Calculated properties

HLE17 gives MgCd2Se3 (space group P3m1) a calculated VBM–CBM gap of 1.9 eV.

r2SCAN+D3(BJ)-ATM gives niobium gallium carbide MAX phase (-1.2% isotropic strain within the (11-20) plane) a calculated VBM–CBM gap of 0.0 eV.

r2SCAN gives KBaBi (space group F-43m) a calculated VBM–CBM gap of 1.1 eV.

r2SCAN predicts that Ag2S3 (space group Fdd2) has a calculated VBM–CBM gap of 1.2 eV.

HSE06 gives InGaAl2N4 (space group C2/m) a calculated VBM–CBM gap of 3.4 eV.

TASK predicts that Cd3SbBrCl2 (space group Pm) has a calculated VBM–CBM gap of 1.7 eV.

GW (G₀W₀@r2SCAN) predicts that Rb2TlPO4 (space group Imm2) has a calculated VBM–CBM gap of 5.8 eV.

r2SCAN+D3(BJ)-ATM+SOC predicts that RuO4 (ruthenium(VIII) oxide) (space group C2/c) (under 1.5 GPa) has a calculated VBM–CBM gap of 2.6 eV.

HSE06 gives ordered Ga0.6Al0.4P (space group I-4m2) a calculated VBM–CBM gap of 2.3 eV.

LDA predicts that SrMg2S3 (space group P-3m1) has a calculated VBM–CBM gap of 2.4 eV.

PBEsol gives Ti2AgAl3 (space group Cmmm) (+1.5% biaxial strain in the (010) plane, other dimensions held) a calculated VBM–CBM gap of 0.0 eV.

LDA gives Ag2Hg2P2Se7S (space group P1) a calculated VBM–CBM gap of 0.8 eV.

HSE06 gives TiZrGe (space group Ima2) (at the lattice parameters of TiNbGe) a calculated VBM–CBM gap of 0.0 eV.

HSEsol predicts that Ba2P (space group Fm-3m) has a calculated VBM–CBM gap of 0.0 eV.

GW (G₀W₀@r2SCAN) gives β-beryllia (-1% isotropic strain within the (110) plane) a calculated VBM–CBM gap of 10.5 eV. In the lab, unstrained BeO (wurtzite, P63mc) shows a band gap of 10.6 eV.

DD-RSH-CAM predicts that hexagonal boron nitride (-0.5% uniaxial strain parallel to [11-20]) has a calculated VBM–CBM gap of 6.6 eV. Experimentally, unstrained BN (hexagonal, P63/mmc) has a band gap of 5.8 eV (298 K).

GW (G₀W₀@PBEsol) gives L10 iron platinum (space group P4/mmm) (under 6 GPa) a calculated VBM–CBM gap of 0.0 eV.

revTPSS gives ScLu2AlO6 (space group C2/m) a calculated VBM–CBM gap of 3.8 eV.

HSE06 predicts that ordered CuIn0.5Ga0.5S2 (space group I-4) has a calculated VBM–CBM gap of 1.7 eV.

HSE12s predicts that HfNiSi4 (space group R-3m) has a calculated VBM–CBM gap of 0.0 eV.

LDA gives TaW6 (space group R-3m) a calculated VBM–CBM gap of 0.0 eV.

HSE06 gives ordered InTa0.5Nb0.5O4 (space group P2) (-0.75% isotropic strain within the (010) plane) a calculated VBM–CBM gap of 5.0 eV.

r2SCANh predicts that BaAl2SiSe6 (space group P1) (+2.4% isotropic strain within the (010) plane) has a calculated VBM–CBM gap of 3.6 eV.

M08-SO predicts that MgTlO6I (space group P312) (under 8 GPa) has a calculated VBM–CBM gap of 5.4 eV.

HSE06 gives AlGa2P2Sb (space group Cm) (-2% biaxial strain in the (100) plane) a calculated VBM–CBM gap of 1.1 eV.

PBEsol gives KLaSn2O6 (space group Imm2) a calculated VBM–CBM gap of 1.8 eV.

r2SCAN gives Zr2PdAl3 (space group R-3m) (+3% uniaxial strain parallel to [1-100]) a calculated VBM–CBM gap of 0.0 eV.

r2SCAN+rVV10 predicts that ZrPtGe2 (space group P4/nmm) (at the lattice parameters of ZrCoGe2) has a calculated VBM–CBM gap of 0.0 eV.

r2SCAN+D3(BJ)-ATM gives Cu2CdSiS2Te2 (space group C2) (+1% uniaxial strain parallel to [001]) a calculated VBM–CBM gap of 1.0 eV.

DD-PBE0 predicts that ordered AlP0.2Sb0.8 (space group I-4) (+1.2% isotropic strain within the (001) plane) has a calculated VBM–CBM gap of 1.6 eV.

HSE06 gives BaCdOPo (space group P6_3mc) a calculated VBM–CBM gap of 1.5 eV.

rVV10 predicts that Hf2TiSe3S3 (space group P1) (under 1.5 GPa) (remark: doubtful: the gap is so narrow that the bands may be crossed or inverted) has a calculated VBM–CBM gap of 0.1 eV.